Computed values

B3LYP gives clausthalite (PbSe) a theoretical band gap of 1.48 eV. When PbSe (Fm-3m) is measured, the band gap is 0.27 eV (approximate). revTPSS predicts that InAl2P2As in I-4m2 ((001)-plane biaxial strain: +3%) has a volume of 23.6 Å³ per atom. PET-OMAD-S (machine-learned potential) predicts that BaAlGa in P-6m2 (remark: without LO-TO splitting) has a highest zone-center phonon of 260 cm⁻¹. GW (G0W0@LDA) gives cubic SrCl2 (under an applied pressure of 4.5 GPa) (remark: doubtful: the step to a band edge, which was taken from another method's bands, may not hold here) a theoretical band gap of 7.99 eV. In the lab, SrCl2 (Fm-3m) at ambient pressure shows a band gap of 7.5 eV (Cl K and L2). DFT-PBEsol predicts that NbRu2Ir in P4/mmm has a lattice constant a of 3.864 Å, a lattice constant c of 3.852 Å, a density of 14.07 g/cm³ and a mean distance to the nearest neighbour of 2.728 Å. DFT-PBEsol gives marcasite-type FeP2 in Pnnm a lowest optical phonon at the zone centre (negative if imaginary) of 208.3 cm⁻¹, a mean lattice thermal conductivity at 300 K of 78.61 W/(m K) and a mean lattice thermal conductivity at 300 K with a single isotope of each element of 81.11 W/(m K). DFT (LDA) predicts that cubic perovskite LiBaF3 (+2% axial strain in the [001] direction) has an energy relative to the unstrained cell of 2.124 meV/atom and a uniaxial stress, positive in tension of 2.752 GPa. DFT-PBEsol predicts that ZnPt in Pm-3m (remark: doubtful) has a mean Fermi velocity of 6.224 10⁵ m/s. DFT (LDA) gives Li4SO in P4/mmm (remark: doubtful: the cell and its end members may not have kept one structure) an energy of mixing from Li2O and Li2S in the Fm-3m structure of 134.3 meV/atom. DFT-PBEsol gives α-quartz SiO2 in P3121 (-0.5% biaxial strain in the (0001) plane) a volume of 12.8 Å³ per atom. Measurements on unstrained SiO2 (P3221) find a volume of 12.56 Å³/atom (diffraction). DFT-PBE gives zincblende ZnS a volume of 20.2 Å³ per atom. When it is measured, the volume is 19.09 Å³/atom (diffraction). PET-OMat-S (machine-learned potential) predicts that YAlN2 in P3m1 ((0001)-plane biaxial strain: +1%) has a volume of 14.6 Å³ per atom.